Simulation summary

At the DFT-PBEsol level, BaPb₅Sr₂Ta₄O₁₈ [P6̄, No. 174] shows a computed band gap of 2.50 eV.
At the vdW-DF-C09 level, HfZrO₄ [I4̄m2, No. 119] (biaxial ε∥ = -0.75%, (001) plane) shows a computed band gap of 4.02 eV.
According to HSEsol+SOC, Zr₃CuPtNiAl₃ [P6̄, No. 174] has a computed band gap of 0.00 eV.
According to HSE03, AgAuBr2Cl2 [P-1] (-4.5% biaxial strain in the (001) plane, other dimensions held) has a computed band gap of 1.03 eV.
According to DFT-HSE06, Ga7P2As2Sb3 [I-4m2] (on the lattice of In7P2As2Sb3) has a computed band gap of 0.00 eV.
According to DFT-HSE06, Fr2CuAgS4 [Amm2] has a computed band gap of 1.68 eV.
At the DFT-HSE06 level, MgHfPtZn [F4̄3m, No. 216] (biaxial ε∥ = +1.5%, (001) plane) shows a computed band gap of 0.00 eV.
According to MS0, PdSiF6 [R-3m] (remark: doubtful: it relaxed to a cell whose proportions differ from the given one's by over 8%) has a computed band gap of 0.00 eV.
According to DFT-HSE06, ZnGa2GeN4 [Pm] has a computed band gap of 2.28 eV. Measurements on ZnGa2GeN4 (alloy, P63mc) find a band gap of 3.02 eV.
According to r²SCANh, Ba₂AgO₂Br [R3̄m, No. 166] has a computed band gap of 3.78 eV.
According to BLYP, MgPb2SnSe4 [P2/m] has a computed band gap of 0.31 eV.
At the DFT-HSE06 level, GeSi₄C₅ [Imm2, No. 44] (keeping the SnSi₄C₅ lattice) shows a computed band gap of 2.22 eV.
According to PBEsol+DMFT, Y₂Fe₂Ga [Immm, No. 71] has a computed band gap of 0.00 eV.
According to DFT-PBEsol, Mn2SnTe4 [Cmmm] (remark: not the ground state) has a computed band gap of 0.00 eV.
According to HSE12+SOC, TiRhGe [P6̄2m, No. 189] has a computed band gap of 0.00 eV.
According to HSE12s, YCr2GeSi [I4mm] (remark: not the ground state) has a computed band gap of 0.00 eV.
According to DD-PBE0, SnPt₂S₄Se₂ [P3m1, No. 156] (uniaxial strain ε = -3% along [11̄00]) has a computed band gap of 0.76 eV.
According to r²SCAN0, InGaS2 [Pmn21] has a computed band gap of 3.61 eV.
According to mBEEF, VIrRh [P63/mmc] has a computed band gap of 0.00 eV.
According to evGW0@r²SCAN, CaTiO₃ [Imma, No. 74] has a computed band gap of 4.32 eV. When CaTiO3 (Pnma) is measured, the band gap is 3.2 eV (powder, 295 K, UV-vis absorption).
According to HSEsol, Mn₂AlB₂ MAB phase (biaxial ε∥ = +2%, (001) plane) has a computed band gap of 0.00 eV. In the lab, unstrained Mn2AlB2 (Cmmm) shows a band gap of 0 eV (metallic, no gap).
At the vdW-DF2 level, HgGaBr₄ [P1̄, No. 2] shows a computed band gap of 2.27 eV.
At the DFT-HSE06 level, NaCuS [P63/mmc] shows a computed band gap of 1.47 eV.
According to DFT-PBEsol, FeRhCoSi [F4̄3m, No. 216] (+2% strain along [001], no Poisson relaxation) has a computed band gap of 0.00 eV.
According to DFT-HSE06, ScAlIn [F-43m] has a computed band gap of 0.00 eV.
According to DFT-PBEsol, alpha-NaFeO2-type SrHfN2 [R-3m] has a computed band gap of 0.17 eV.
According to DFT (LDA), Sn₄Te₃Se [C2, No. 5] has a computed band gap of 0.00 eV.
According to HSE06+D3(BJ), TiZrS2Se2 [P-3m1] (at 6 GPa) has a computed band gap of 0.00 eV.
According to DFT-HSE06, Pb2HgSeS2 [C2/c] has a computed band gap of 1.34 eV.
At the PBEsol+D3(BJ) level, BeZn₃O₄ [I4̄2m, No. 121] (external pressure of 2.5 GPa) shows a computed band gap of 1.60 eV.
At the TM level, CoPt₂Si₆ [P3̄m1, No. 164] shows a computed band gap of 0.00 eV.
At the DFT-HSE06 level, AgCd₂AlTe₄ [I4̄2m, No. 121] shows a computed band gap of 1.76 eV.